Calculated properties

Nb2As [P63/mmc] was studied in PBE, where its volume equals 18.1 Å³/atom.

CaBeF4 (calcium beryllium fluoride) [Cmcm] was studied in r²SCAN0, where its volume equals 11.8 Å³/atom.

Within r2SCAN, Tl2HgPdF6 (thallium mercury palladium fluoride) [C2/m] is found to have a volume of 16.9 Å³/atom.

Within r2SCAN, MnTc2N3 (manganese technetium nitride) [P4/mmm] is found to have a volume of 10.6 Å³/atom.

Within HSE06, CaPoF6 [Pmn2_1] is found to have a volume of 13.3 Å³/atom.

Within r2SCAN, CsYHgTe3 [Cmcm] is found to have a volume of 38.1 Å³/atom.

Within r²SCAN+rVV10, Cs2EuCdSb2 (cesium europium cadmium antimonide) [Pmc2_1] is found to have a volume of 36.1 Å³/atom.

NaBiO2 [Cc] was studied in rev-vdW-DF2, where its volume equals 15.5 Å³/atom. As measured, NaBiO2 (C2/c) has a volume of 15.60 Å³/atom (diffraction).

Within r²SCAN+rVV10, CrB-type CaSi is found to have a volume of 23.5 Å³/atom. Experimentally, it has a volume of 24.22 Å³/atom (diffraction).

Within r2SCAN, SrOs2As2 [I4/mmm] is found to have a volume of 20.2 Å³/atom.

LiCaC2N [P1] was studied in r2SCAN, where its volume equals 13.1 Å³/atom.

Within r²SCAN+rVV10, CsGaS2-mC16 is found to have a volume of 30.2 Å³/atom. In experiments on it, the volume is 30.83 Å³/atom (diffraction).